{"compound": "LuInTa2O8 (lutetium indium tantalum oxide)", "space_group": "P2, monoclinic", "method": "DFT-PBEsol", "calculated band gap [eV]": 3.54}
{"compound": "PbFe2ZrO6 (lead iron zirconium oxide)", "space_group": "R3, rhombohedral", "system": "+1% uniaxial strain along [0001]", "method": "DFT-PBE", "calculated band gap [eV]": 0.87}
{"compound": "periclase (MgO)", "system": "+3% biaxial strain in the (001) plane, other dimensions held", "method": "DFT-PBEsol", "lowest optical phonon at the zone centre (negative if imaginary) [cm⁻¹]": 304.4, "mean electronic relative permittivity": 3.246, "long-wavelength refractive index (mean over directions)": 1.802, "birefringence (extraordinary less ordinary index)": -0.019, "experiment": "unstrained MgO (Fm-3m): electronic permittivity = 2.95 (square of refractive index), refractive index = 1.737 (polycrystal, at 587.6 nm, hot-pressed)"}
{"compound": "TaNb3C2N2", "space_group": "C2/m", "system": "+1.5% biaxial strain in the (100) plane", "method": "SevenNet-0 (machine-learned potential)", "volume [Å³/atom]": 11.4}
{"compound": "gray antimony (Sb)", "system": "-1% biaxial strain in the (0001) plane", "method": "DFT-PBEsol", "strain normal to the (0001) plane [%]": 1.108}
{"compound": "t-Te", "method": "optB88-vdW", "shear modulus (Hill average) [GPa]": 15.05, "Young's modulus (Hill average) [GPa]": 37.59, "elastic constant C11 [GPa]": 35.01, "elastic constant C12 [GPa]": 10.10, "elastic constant C13 [GPa]": 23.56, "experiment": "shear modulus = 16 GPa (trigonal), Young's modulus = 41 GPa, C11 = 33 GPa, C12 = 8.45 GPa (single crystal), C13 = 25.7 GPa (trigonal, single crystal, 298 K)"}
{"compound": "Al1 As1 In1 N1", "space_group": "Pmm2, orthorhombic", "system": "+0.75% biaxial strain in the (001) plane", "method": "DFT-PBE", "longest distance from Al to its first shell of neighbours [Å]": 1.909, "strain normal to the (001) plane [%]": -0.779}
{"compound": "ScLa2InO6 (scandium lanthanum indium oxide)", "space_group": "R3, rhombohedral", "method": "DFT-r2SCAN", "mean electron effective mass [m_e]": 0.94}